SnMg₂O₄ (space group Imma)
functional: B3PW91
calculated min. direct gap: 3.613 eV

Y2O2Se (space group P-3m1)
functional: r²SCAN
calculated min. direct gap: 2.902 eV

baddeleyite-type HfO₂
functional: HSE06
calculated min. direct gap: 5.773 eV
observed: smallest direct gap = 5.61 eV (monoclinic, powder, 300 K, diffuse reflectance)

LiYCaS₃ (space group C2/m)
functional: HSE06
calculated min. direct gap: 2.694 eV

HgBa₂P₂ (space group I4/mmm)
functional: HSE06
calculated min. direct gap: 1.352 eV

Mg4GeS5 (space group I4)
functional: PBEsol
calculated min. direct gap: 1.494 eV

CdSiP₂ (space group I4̄2d), P = 0.5 GPa
functional: GW (G₀W₀@HSE06)
calculated min. direct gap: 2.036 eV
observed: CdSiP2 (chalcopyrite, I-42d) at ambient pressure: smallest direct gap = 2.71 eV (90 K, thermoreflectance)

B₂NP (space group Pmc2₁), biaxially strained by +1.2% in the (001) plane
functional: rSCAN
calculated min. direct gap: 1.206 eV